ScMgIn (P63/mmc)
functional: r2SCAN+rVV10
bandwidth of hyperbolic dispersion: 0.00 eV
C* (CIE L*C*h): 4
color coordinate L*: 78.3
redness (a*): 2
b*: -4
smallest principal plasma frequency ħω_p: 2.68 eV

CdGaON (Pca2₁)
functional: DD-r2SCANH with spin-orbit coupling
calculated electronic band gap: 1.99 eV

Ta₄Ru (R3̄m)
functional: r2SCAN meta-GGA
calculated electronic band gap: 0.00 eV

Ca2Mo3O8 (P-1)
functional: r2SCAN+U, with HSE06's ε∞
static dielectric constant: 13.2

ZnInAsSe (R3m)
functional: r2SCAN+rVV10
density: 5.44 g/cm³
decomposition energy (negative if stable): 49 meV per atom
E_coh per atom: 3.06 eV/atom

Tm₅Y₁₁O₂₄ (P1)
functional: DD-r2SCANH
remark: 4f levels left out
DD-r2SCANH minimum direct gap minus fundamental gap: 0.03 eV

TlBr₂ (Pnna)
functional: AMSET without the carriers' screening of phonons (r2SCAN's bands fitted to HSE06's, with spin-orbit coupling)
fraction of hole scattering due to polar phonons in the pure crystal at 600 K: 93 %
best-to-worst-axis S²σ ratio at 600 K from AMSET, at the hole concentration that maximises the best-axis S²σ: 1.8
maximum p-type power factor along the best axis at 600 K from AMSET: 0.4 μW/(cm K²)
AMSET electrical conductivity at 600 K for a hole concentration of 10¹⁹ cm⁻³: 0.00 S/cm
μh (p = 10¹⁹ cm⁻³, 600 K, AMSET): 0.0 cm² V⁻¹ s⁻¹

AuSCl (P21/c)
functional: HSE06+D3
calculated direct gap Eg^dir: 2.25 eV
density: 6.11 g/cm³
decomposition energy (negative if stable): 36 meV per atom

In₃S₂ (R3̄m)
functional: r2SCAN+rVV10
bulk modulus: 47 GPa

YCr(BO3)2 (R-3)
functional: HSE06 hybrid DFT
calculated direct gap Eg^dir: 5.16 eV
calculated energy gap including spin-orbit interaction: 5.16 eV

HfO2 (Pbcn), temperature: 300
functional: r2SCAN meta-GGA
lattice thermal conductivity κL in the c direction at 300 K from the phonon BTE with the r2SCAN functional: 15.19 W/(m·K)
measured: HfO2 (phase not stated): thermal conductivity = 1.73 W/(m K) (ceramic, density 9.0 g/cm3)

Gd2Ge2O7 (P1)
functional: r2SCAN meta-GGA
average volume per atom: 13.0 A^3/atom
measured: volume = 13.02 Å³/atom (diffraction)

SrInBi₂ (P4/mmm)
functional: r2SCAN meta-GGA
density: 8.24 g/cm³
decomposition energy (negative if stable): 90 meV per atom
E_coh per atom: 2.68 eV/atom
N(EF): 0.40 per eV per atom

Ca₂Cu₃Ga₆ (P6̄2m)
functional: r2SCAN, from the optical spectrum
Drude plasma frequency: 4.12 eV

Hg₄TeSeS₂(103) (I4̄2m)
functional: r2SCAN+rVV10
specific surface energy: 0.32 J m⁻²

ScTiSn (P4/nmm)
functional: r2SCAN+rVV10
maximum on-site magnetic moment: 0.80 μ_B
saturation magnetic polarisation Js: 0.00 T
abs(P(EF)): 0.00 %
ferromagnetic stabilization energy relative to the lowest competing magnetic order: -5 meV per magnetic atom